1. AgCuZnSiSe4 in I-4: HSE06 volume 23 Å^3/atom
2. geikielite (MgTiO<sub>3</sub>) in R-3: PET-OMat-S (machine-learned potential) volume 11 Å^3/atom [measured: volume = 10.25 Å³/atom (diffraction)]
3. RbAlO<sub>2</sub> in I-42d: revTPSS volume 16 Å^3/atom [measured: RbAlO2 (Fd-3m): volume = 15.47 Å³/atom (diffraction)]
4. HgZnSe<sub>2</sub> in I-42d, at 4.5 GPa: r2SCAN volume 24 Å^3/atom